We ran PET-OMAD-S (machine-learned potential) on orthorhombic Si₂As₂O (Cmc2₁, no. 36) (remark: without LO-TO splitting) and found that its highest zone-center phonon is 845 cm-1.
Experiment gives Ge (P63/mmc) a highest zone-centre phonon of 299 cm⁻¹ (4-layer polytype, powder, Raman). When lonsdaleite Ge is calculated with PBEsol (remark: without LO-TO splitting), the highest zone-center phonon is 286 cm-1.
When rhombohedral B₂AsSb (R3m, no. 160) (P = 2 GPa) is calculated with PBEsol (remark: without LO-TO splitting), the highest zone-center phonon is 688 cm-1.
In the lab, RbBr (Fm-3m) shows a highest zone-centre phonon of 88 cm⁻¹ (film, far-infrared transmission). We ran PBEsol on rock-salt RbBr (Fm3̄m, no. 225) (remark: without LO-TO splitting) and found that its highest zone-center phonon is 86 cm-1.
We ran PBEsol on cubic Al₂ZnS₄ (Fd3̄m, no. 227) (remark: without LO-TO splitting) and found that its highest zone-center phonon is 443 cm-1.
We ran PBEsol on rhombohedral LaRbO₂ (R3̄m, no. 166) (remark: without LO-TO splitting) and found that its highest zone-center phonon is 411 cm-1.
We ran PBE on cubic CdAg (Pm3̄m, no. 221) (P = 6 GPa) (remark: without LO-TO splitting) and found that its highest zone-center phonon is 157 cm-1.
When ilmenite-type SnMgO₃ is calculated with PBEsol (remark: without LO-TO splitting), the highest zone-center phonon is 615 cm-1.